Simulation summary

aluminum oxychloride [Pmmn, No. 59] by rev-vdW-DF2 -> mean atomic volume 14.9 Å³/atom; vs expt.: volume = 16.71 Å³/atom (diffraction)